## MgSiN$_{2}$ (space group Pna2$_{1}$)
r²SCAN, of the electrons alone, at long wavelengths results
birefringence: 0.032
refractive index: 2.014

## GeSi$_{2}$O$_{6}$ (space group P2$_{1}$2$_{1}$2$_{1}$)
r²SCAN, of the electrons alone, at long wavelengths results
birefringence: 0.011
refractive index: 1.543

## TiZr$_{15}$Zn$_{16}$N$_{32}$ (space group P3m1)
r²SCAN, of the electrons alone, at long wavelengths results
birefringence: 0.301
refractive index: 2.842

## InSb2S4Cl (space group C2/m)
r²SCAN, of the electrons alone, at long wavelengths results
birefringence: 0.750
refractive index: 2.924

## AcPSe$_{3}$ (space group P2$_{1}$/m)
r²SCANh, of the electrons alone, at long wavelengths results
birefringence: 0.279
refractive index: 2.700

## CuAlSiAs2S (space group C2221)
r²SCANh, of the electrons alone, at long wavelengths results
birefringence: 0.045
refractive index: 2.946

## UInBa$_{2}$S$_{6}$ (space group P2$_{1}$/c)
PBEsol+U, on the structure from r²SCAN, of the electrons alone, at long wavelengths results
birefringence: 0.182
refractive index: 2.698

## Rb$_{3}$ScP$_{2}$O$_{8}$ (space group P$\bar{3}$m1)
r²SCAN, of the electrons alone, at long wavelengths results
birefringence: 0.052
refractive index: 1.672

## trirutile-type Ta$_{2}$MgO$_{6}$
r²SCAN, of the electrons alone, at long wavelengths results
birefringence: 0.098
refractive index: 2.164
measured: refractive index = 2.18 (along c, direct focusing in a polarizing microscope)

## Ba3Be4Si4B4O21 (space group Pc)
r²SCAN, of the electrons alone, at long wavelengths results
birefringence: 0.009
refractive index: 1.729

## PtBa (space group Fm$\bar{3}$m)
HSE06, of the electrons alone, at long wavelengths results
birefringence: 0.000
refractive index: 3.625

## AlIn$_{2}$Ag$_{3}$O$_{6}$ (space group C2/m)
r²SCAN, of the electrons alone, at long wavelengths results
birefringence: 0.081
refractive index: 2.275

## TiBeO$_{3}$ (space group R$\bar{3}$)
r²SCANh, of the electrons alone, at long wavelengths results
birefringence: 0.359
refractive index: 2.079

## beta-CrPO4 (space group Cmcm)
PBEsol+U, of the electrons alone, at long wavelengths results
birefringence: 0.050
refractive index: 2.028

## GdB$_{3}$O$_{6}$ (space group C2/m)
HSE06, on the structure from r²SCAN, of the electrons alone, at long wavelengths results
birefringence: 0.136
refractive index: 1.651

## BeGaAsTe (space group P3m1)
r²SCAN, of the electrons alone, at long wavelengths results
birefringence: 0.006
refractive index: 2.990

## Ca$_{2}$TeF$_{2}$ (space group P$\bar{3}$m1)
r²SCAN, of the electrons alone, at long wavelengths results
birefringence: 0.159
refractive index: 1.965

## SnTiO$_{4}$ (space group Cmmm)
r²SCAN, of the electrons alone, at long wavelengths results
birefringence: 0.292
refractive index: 2.288

## BeCl$_{2}$ (space group P2$_{1}$3)
PBE0, of the electrons alone, at long wavelengths results
birefringence: 0.000
refractive index: 1.669
measured: BeCl2 (phase not stated): refractive index = 1.719 (293 K)

## TiLi$_{2}$S$_{3}$ (space group Fddd)
r²SCAN, of the electrons alone, at long wavelengths results
birefringence: 0.360
refractive index: 3.017

## rock salt CaTe
r²SCANh, of the electrons alone, at long wavelengths results
birefringence: 0.000
refractive index: 2.375

## FeTlF$_{4}$ (space group P2$_{1}$/m)
HSE06, on the structure from r²SCAN+U, of the electrons alone, at long wavelengths results
birefringence: 0.014
refractive index: 1.692

## Mo$_{4}$ZrO$_{14}$ (space group P$\bar{1}$)
r²SCAN, of the electrons alone, at long wavelengths results
birefringence: 0.213
refractive index: 2.292

## Ag$_{3}$AsS$_{4}$ (space group Pmn2$_{1}$)
r²SCANh, of the electrons alone, at long wavelengths results
birefringence: 0.061
refractive index: 2.545

## TlInSe2 (space group R-3m)
r²SCAN, of the electrons alone, at long wavelengths results
birefringence: 0.471
refractive index: 3.285
measured: TlInSe2 (I4/mcm): refractive index = 3.26 (at 1150 nm, along c, Sellmeier fit to earlier ellipsometry data)

## Ga$_{2}$Sr$_{2}$O$_{5}$ (space group Pbca)
r²SCAN, of the electrons alone, at long wavelengths results
birefringence: 0.011
refractive index: 1.831

## Ca$_{2}$B$_{2}$O$_{5}$ (space group P2$_{1}$/c)
r²SCAN, of the electrons alone, at long wavelengths results
birefringence: 0.064
refractive index: 1.658

## TaTiAuBaO$_{6}$ (space group F$\bar{4}$3m)
HSE06, of the electrons alone, at long wavelengths results
birefringence: 0.000
refractive index: 2.415

## Zn$_{2}$SiO$_{4}$-II
r²SCAN, of the electrons alone, at long wavelengths results
birefringence: 0.020
refractive index: 1.794
measured: Zn2SiO4 (willemite, R-3): size of the birefringence = 0.03 (at 589 nm), refractive index = 1.69 (at 589 nm)

## BaTaNbO6 (space group R3)
r²SCANh, of the electrons alone, at long wavelengths results
birefringence: 0.213
refractive index: 1.851

## FeAlB$_{2}$O$_{6}$ (space group R$\bar{3}$)
HSE06, on the structure from r²SCAN+U, of the electrons alone, at long wavelengths results
birefringence: 0.089
refractive index: 1.908

## scheelite-type BiLiF$_{4}$
r²SCAN, of the electrons alone, at long wavelengths results
birefringence: 0.082
refractive index: 1.665